First-principles data

DFT (r2SCAN) run on Al2AuCa (#63) finished: heat of formation = -0.63 eV/atom
DFT (r2SCAN) run on PbPt4As4P2 (#9) finished: total magnetic moment per atom = 0.00 Bohr magnetons per atom
DFT (LDA) run on pyrochlore Y2Ge2O7 finished: cell volume per atom = 10.8 A^3/atom; vs expt.: Y2Ge2O7 (P43212): volume 13.01 Å³/atom (295 K, diffraction)
DFT (r2SCAN) run on HfO2: polar orthorhombic HfO2 with 1 C, 1 Ti and 1 H added, and 1 Hf removed, in charge state +1, structure 0cb4e2 finished: total energy change from the initial state = -2.23 eV